Calculated properties

compound & space group & system & functional & remark & result & lab value \\
\hline
cubic Sc$_4$As$_3$Se & Pm$\bar{3}$m & - & hybrid DFT (HSE06) & - & density of states within about 0.2 eV of the Fermi level 0.181 states/eV per atom & - \\
orthorhombic ordered CaSe$_{0.8}$Te$_{0.2}$ & Immm & - & PET-OMat-S+D3(BJ) (machine-learned potential) & - & lowest optical phonon at the zone centre (negative if imaginary) 65.94 cm⁻¹ & - \\
cubic LiZrRhGe & F$\bar{4}$3m & - & MS2 & - & calculated smallest direct gap 1.998 eV & - \\
monoclinic SO$_3$ & P2$_1$/c & - & HSE06+D3(BJ) & - & lowest optical phonon at the zone centre (negative if imaginary) 41.66 cm⁻¹ & - \\
orthorhombic ordered Hf$_{0.5}$Zr$_{0.25}$Ti$_{0.25}$O$_2$ & Cmm2 & - & r2SCAN+D3(BJ)-ATM & without LO-TO splitting & highest zone-center phonon 806 cm⁻¹ & - \\
tetragonal Y$_2$LuRu$_2$In & I4/mmm & - & PET-MAD-S 1.6 (machine-learned potential) & - & volume 21.2 Å³ per atom & - \\
spinel MgV2O4 & Fd-3m & +2% biaxial strain in the (001) plane & DFT (PBEsol) & not the ground state & volume 10.4 Å³ per atom & unstrained MgV2O4 (Fd-3m): volume = 10.66 Å³/atom (diffraction) \\
cubic FeAu$_7$ & Fm$\bar{3}$m & - & DFT-LDA & not the ground state & volume 16.2 Å³ per atom & - \\
monoclinic Ga$_2$SSe$_2$ & Cc & - & DFT (r2SCAN) & - & hole mass (harmonic mean over directions) 0.614 m_e & - \\
wurtsalt ZnZrN2 & P3m1 & +1.5% biaxial strain in the (0001) plane & PET-MAD-S 1.6 (machine-learned potential) & - & energy relative to the unstrained cell 7.343 meV/atom; mean in-plane stress, positive in tension 6.268 GPa & - \\
monoclinic NaN$_3$ & C2/m & - & DFT (r2SCAN) & - & volume 14.3 Å³ per atom & - \\
tetragonal AlB$_2$N$_2$P & I$\bar{4}$m2 & -1.5% [001] uniaxial strain & DFT (PBEsol) & - & volume 9.2 Å³ per atom & - \\
alpha-quartz SiO$_2$ & - & P = 3 GPa & PET-OMAD-S (machine-learned potential) & - & shear modulus (Hill average) 39.36 GPa; Young's modulus (Hill average) 92.37 GPa; elastic constant C11 82.12 GPa; elastic constant C12 24.10 GPa; elastic constant C13 23.82 GPa; elastic constant C33 123.0 GPa & SiO2 (P3121) at ambient pressure: shear modulus = 44.3 GPa (295 K, Voigt-Reuss-Hill average of measured elastic constants); SiO2 (alpha quartz, P3121) at ambient pressure: C12 = 6.99 GPa (single crystal), C33 = 107.1 GPa (single crystal); SiO2 (quartz, P3121) at ambient pressure: Young's modulus = 76 GPa (single crystal, whisker, along whisker axis); SiO2 (α quartz, P3121) at ambient pressure: C11 = 86.7 GPa (single crystal, constant electric field); SiO2 (α-quartz, P3121) at ambient pressure: C13 = 11.93 GPa \\
orthorhombic ordered K$_{0.5}$Na$_{0.5}$Mg$_{0.75}$Zn$_{0.25}$P & Fmm2 & - & mBEEF & - & calculated band gap 1.96 eV & - \\
cubic Ba$_2$NaIn & Fm$\bar{3}$m & - & hybrid DFT (HSE06) & - & density of states within about 0.2 eV of the Fermi level 0.837 states/eV per atom; mean Fermi velocity 2.784 10⁵ m/s & - \\
orthorhombic ordered Cs$_{0.5}$Rb$_{0.5}$NaTiO$_3$ & Amm2 & +3.6% [100] uniaxial strain & DFT (r2SCAN) & - & volume 15.6 Å³ per atom & - \\
monoclinic NiRu$_3$ & C2/m & - & HSE12s & - & lowest optical phonon at the zone centre (negative if imaginary) 105.8 cm⁻¹ & - \\
tetragonal ordered Ta$_{0.5}$Nb$_{0.5}$CoSi & P$\bar{4}$m2 & (001) biaxial strain, ε = -1.5% & DFT (r2SCAN) & - & lowest optical phonon at the zone centre (negative if imaginary) 150.7 cm⁻¹; mean electronic relative permittivity 19.11; long-wavelength refractive index (mean over directions) 4.372 & - \\
monoclinic Co$_2$SbAsS$_2$ & P2$_1$ & +1% [001] uniaxial strain & DFT (r2SCAN) & - & energy relative to the unstrained cell 1.376 meV/atom; uniaxial stress, positive in tension 2.814 GPa & - \\
zinc-blende MgSe & F-43m & - & DFT (PBEsol) & - & volume 26.1 Å³ per atom & - \\
tetragonal ordered GeSe$_{0.5}$Te$_{0.5}$ & I$\bar{4}$2d & - & DFT (PBEsol) & - & volume 28.7 Å³ per atom & - \\
monoclinic CuAg$_3$In$_2$ & P2/m & - & DFT (PBEsol) & doubtful: it relaxed to a cell whose proportions differ from the given one's by over 8% & longitudinal speed of sound in a polycrystal 3.522 km/s; transverse speed of sound in a polycrystal 1.339 km/s; elastic Debye temperature 174.5 K & - \\
CsZn₄BiAs₂ & No. 123 & uniaxially strained by +1% along [001] & PBEsol+SOC & - & density of states within about 0.2 eV of the Fermi level 0.126 states/eV per atom & - \\
Sc3Si2 & P4/mbm & - & r2SCAN+SOC & - & density of states within about 0.2 eV of the Fermi level 0.931 states/eV per atom & - \\
XA-type Mn$_2$FeAl & - & - & HSE12 & doubtful & shear modulus (Hill average) 48.35 GPa; Young's modulus (Hill average) 120.6 GPa; elastic constant C11 101.4 GPa; elastic constant C12 68.59 GPa; elastic constant C44 95.88 GPa; Poisson's ratio (Hill average) 0.247 & - \\
Ca3Zn & Pm-3m & - & DFT-LDA & - & volume 30.3 Å³ per atom & - \\
orthorhombic LaRhPt & Imma & - & DFT (PBEsol) & - & longitudinal speed of sound in a polycrystal 4.310 km/s; transverse speed of sound in a polycrystal 2.145 km/s; elastic Debye temperature 269.9 K & - \\
orthorhombic La$_4$Pt$_4$Bi$_3$Sb & Imm2 & - & HSEsol+SOC & - & calculated band gap 0.00 eV & - \\
tetragonal B$_2$PAs & I$\bar{4}$2d & -3% [110] uniaxial strain & r2SCAN+D3(BJ) & - & energy relative to the unstrained cell 13.62 meV/atom; uniaxial stress, positive in tension -11.96 GPa & - \\
monoclinic ordered LuAl$_{0.5}$Ga$_{0.5}$N$_2$ & C2/m & - & DFT (r2SCAN) & - & static dielectric constant 37.7 & - \\
YZr2N3 & P-3m1 & - & DFT (r2SCAN) & - & resistivity times mean free path, ρλ (along c) 14.33 10⁻¹⁶ Ω m² & - \\
BaSrAg2P2 & P-3m1 & -3.6% biaxial strain in the (0001) plane & PBEsol+SOC & - & lowest optical phonon at the zone centre (negative if imaginary) 78.73 cm⁻¹ & - \\